Simulation summary

aluminum nitride (AlN) (#216) | LDA | G_VRH: 119.3 GPa | Hill-averaged Young's modulus: 301.1 GPa | elastic stiffness coefficient c11: 297.7 GPa | elastic stiffness coefficient c12: 167.7 GPa | elastic stiffness coefficient c44: 179.0 GPa | maximum zone-centre phonon frequency ω_max of the modelled cell: 719.4 cm^-1 [lab value: AlN (P63mc): shear modulus 131 GPa; AlN (phase not stated): Young's modulus 320 GPa (298 K, sintered engineering ceramic, bending)]
sodium oxide (Na₂O) (#225), 10 GPa | PBEsol (remark: without LO-TO splitting) | top zone-centre optical mode: 376 cm^-1
alpha-NaFeO2-type NaInO2 (R-3m), on the lattice of CuInO2 | TPSS (remark: doubtful) | harmonic mean of the directional hole effective masses: 1.697 m₀
β-silicon carbide | PBEsol on HSE06 bands + spin-orbit coupling | isotropically averaged electron mobility μ_e at room temperature: 2053 cm2/V·s | electron mobility along the stress direction at room temperature: 2053 cm2/V·s | mean electron mobility transverse to the applied stress at room temperature: 2053 cm2/V·s | hole mobility μ_h at room temperature (averaged over directions): 168.7 cm2/V·s | hole mobility along the stress direction at room temperature: 168.7 cm2/V·s | average hole mobility perpendicular to the stress at room temperature: 168.7 cm2/V·s [lab value: electron mobility 800 cm²/(V s) (295 K, Hall mobility), hole mobility 50 cm²/(V s) (β (cubic))]
MgO (Fm-3m), +4.5% shear strain between [001] and [110] | GW (G₀W₀@PBE) | calculated lowest direct bandgap: 6.954 eV [lab value: unstrained MgO (Fm-3m): band gap 7.77 eV]
PdK₂C₂ (#164), ε_[0001] = +1.5%, uniaxial | HSE06@PBE | calculated lowest direct bandgap: 2.454 eV [lab value: unstrained PdK2C2 (P-3m1): smallest direct gap 2.55 eV (powder, diffuse reflectance)]
aluminum antimonide (AlSb) (#216), ε_[111] = +1.5%, uniaxial | optB88-vdW | calculated lowest direct bandgap: 1.125 eV [lab value: unstrained AlSb (F-43m): smallest direct gap 2.2 eV]
rhombohedral potassium niobate, 4 GPa | PBEsol | min. optical phonon freq. at Γ (imag. as negative): 165.4 cm^-1 | average κ_L at room temperature: 9.401 W/(m·K) | phonon thermal conductivity κ_ph in the plane normal to c at room temperature: 9.347 W/(m·K) | lattice thermal conductivity κ_L along c at room temperature: 9.509 W/(m·K) | average lattice thermal conductivity of the isotopically pure crystal at room temperature: 9.457 W/(m·K) [lab value: KNbO3 (orthorhombic, Amm2) at ambient pressure: thermal conductivity 4 W/(m K)]
zinc-blende AlAs (F-43m), at 2 GPa | HSE06@PBE | calculated bandgap energy: 2.05 eV [lab value: AlAs (zinc blende, F-43m) at ambient pressure: band gap 2.2 eV (300 K)]
zinc-blende BP (F-43m) | PET-OMAD-S (machine-learned potential) | Poisson's ratio (Hill): 0.173 | v_L (polycrystal): 10.60 km/s | polycrystalline shear wave velocity: 6.666 km/s | Debye temperature from elastic constants: 966.9 K [lab value: Poisson's ratio 0.19, Debye temperature 1025 K (zincblende)]
zinc-blende cadmium selenide | HSE06 | calculated bandgap energy: 1.57 eV [lab value: band gap 1.7 eV (zincblende, 300 K)]
tantalum nitride (TaN) (#109) | PET-OMAD-S (machine-learned potential) (remark: without LO-TO splitting) | top zone-centre optical mode: 545 cm^-1
β-tin, biaxial ε_∥ = +1.5%, (001) plane | PBEsol | resistivity–mean free path product in the basal plane: 7.783 10⁻¹⁶ Ω m² | product of resistivity and electron mean free path along the c direction: 9.015 10⁻¹⁶ Ω m² | strain energy: 3.989 meV per atom | mean in-plane stress σ_∥ (positive = tensile): 1.533 GPa
ordered Mg₀.₅Zn₀.₅Se (#156) | PBE | static dielectric constant κ: 9.1
fcc silver, biaxial ε_∥ = -1%, (001) plane | r²SCAN | density of states within about 0.2 eV of the Fermi energy: 0.257 states/eV per atom | ⟨v_F⟩: 14.72 10⁵ m/s | direction-averaged Drude plasma frequency: 9.372 eV | ħω_p,ab: 9.371 eV | bare c-axis plasma frequency ω_p,c: 9.374 eV | ρ × λ (directional average): 8.441 10⁻¹⁶ Ω m² [lab value: unstrained Ag (Fm-3m): plasma energy 9 eV (approximate, Drude plasma energy), plasma energy 9 eV, plasma energy 9.2 eV (optical constants)]
ZnLa (#221), (110) plane strained biaxially by -1.5%, remaining dimensions unchanged | PBEsol (remark: without LO-TO splitting) | top zone-centre optical mode: 134 cm^-1
KI (Fm-3m) | PBE | compression modulus: 11 GPa [lab value: bulk modulus 11.7 GPa (NaCl structure, 298 K, adiabatic)]
L21 AlPd₂Ti | LDA | ΔH_f: -0.79 eV atom⁻¹
WMoC (I-4m2) | PBEsol | resistivity–mean free path product in the basal plane: 11.24 10⁻¹⁶ Ω m² | product of resistivity and electron mean free path along the c direction: 12.04 10⁻¹⁶ Ω m² | Poisson's ratio (Hill): 0.249 | v_L (polycrystal): 6.567 km/s | polycrystalline shear wave velocity: 3.798 km/s | Debye temperature from elastic constants: 546.2 K
antifluorite sodium selenide (#225), biaxial ε_∥ = -0.5%, (111) plane | PBE0@PBE | calculated lowest direct bandgap: 3.661 eV
rutile tin dioxide (#136), 12 GPa | PBEsol (remark: without LO-TO splitting) | top zone-centre optical mode: 803 cm^-1 [lab value: SnO2 (rutile, P42/mnm) at ambient pressure: highest zone-centre phonon 776 cm⁻¹ (B2g Raman)]
CuAlTi₂ (#99) | PBE (remark: doubtful: it includes the strain energy of another functional's geometry) | ΔH_f: -0.22 eV atom⁻¹
AlIn₂P₂Sb (#119) | r²SCAN | ΔH_f: -0.36 eV atom⁻¹
rock-salt CaO (Fm-3m), at 16 GPa | LDA (remark: without LO-TO splitting) | top zone-centre optical mode: 365 cm^-1 [lab value: CaO (Fm-3m) at ambient pressure: highest zone-centre phonon 295 cm⁻¹ (infrared dielectric response)]
rock-salt strontium telluride | WC | effective mass of electrons: 0.33 m₀
RbSe₂ (#139) | MACE-MPA-0 (machine-learned potential) | ΔH_f: -0.51 eV atom⁻¹
T2-Al₂MgC₂, biaxial ε_∥ = -1.6%, (112̄0) plane | PBEsol on HSE06 bands + spin-orbit coupling | isotropically averaged electron mobility μ_e at room temperature: 263.4 cm2/V·s | directionally averaged electron mobility in the plane of the applied strain at room temperature: 201.2 cm2/V·s | μ_n (300 K, normal to strain plane): 387.7 cm2/V·s | hole mobility μ_h at room temperature (averaged over directions): 64.92 cm2/V·s | mean mobility of holes parallel to the strained plane at room temperature: 86.52 cm2/V·s | p-type carrier mobility at room temperature, perpendicular to the plane of applied strain: 21.70 cm2/V·s
rock-salt lithium chloride (#225), biaxial ε_∥ = +2.4%, (001) plane | GW (G₀W₀@LDA) | calculated bandgap energy: 8.97 eV [lab value: unstrained LiCl (NaCl structure, Fm-3m): band gap 9.4 eV]
zinc-blende indium phosphide | PBEsol+D3(BJ) | harmonic mean of the directional hole effective masses: 0.130 m₀ [lab value: hole mass 0.4 m_e (sphalerite)]
Sn₂Ag₂Sr (#139) | LDA | ΔH_f: -0.42 eV atom⁻¹
TaWMo (P3m1) | PBEsol | ΔH_f: -0.10 eV atom⁻¹
half-Heusler titanium cobalt antimonide, biaxial ε_∥ = -1.2%, (001) plane | PBEsol | average volume per atom: 16.1 Å³ per atom